compound  symmetry  case  measured  functional  result
Ca2Pt2Ga  Immm  -  -  r2SCAN meta-GGA  density 8.496 g/cm³; mean distance to the nearest neighbour 2.751 Å; lattice constant a 4.194 Å; lattice constant b 5.667 Å; lattice constant c 8.881 Å; mean distance from the Ga site to its 4 nearest neighbours 2.547 Å
Zr5Al  Cmmm, #65  -  -  HSE06 hybrid DFT  density of states within about 0.2 eV of the Fermi level 0.849 states/eV per atom; shear modulus (Hill average) 43.21 GPa; Young's modulus (Hill average) 113.2 GPa; Poisson's ratio (Hill average) 0.309; longitudinal speed of sound in a polycrystal 5.053 km/s; transverse speed of sound in a polycrystal 2.654 km/s
Fr2CuCl5  P4/mmm, #123  -  -  MVS  net magnetic moment 0.15 μB/atom
CuC2N2S2  P-1  -  -  Hartree-Fock  net magnetic moment 0.00 μB/atom
Ni5Al3  Cmmm, #65  -  -  r2SCAN meta-GGA  bulk modulus 187 GPa
Ba2NF  R-3m, #166  +2.4% biaxial strain in the (0001) plane, other dimensions held  -  DFT (PBEsol)  lowest optical phonon at the zone centre (negative if imaginary) -53.65 cm⁻¹
RbSr2TlI6  R3  -  -  r2SCAN meta-GGA  formation energy -1.80 eV/atom
huanzalaite (MgWO4)  -  +2% biaxial strain in the (001) plane  MgWO4 (P2/c): a = 4.686, b = 5.674, c = 4.927 Å (powder XRD, on the paper's own axes); unstrained MgWO4 (P2/c): density = 6.89 g/cm³  HSE06 hybrid DFT  lattice constant a 4.784 Å; lattice constant b 5.798 Å; lattice constant c 4.856 Å; density 6.710 g/cm³; mean distance to the nearest neighbour 1.869 Å; shortest distance from O to its first shell of neighbours 1.785 Å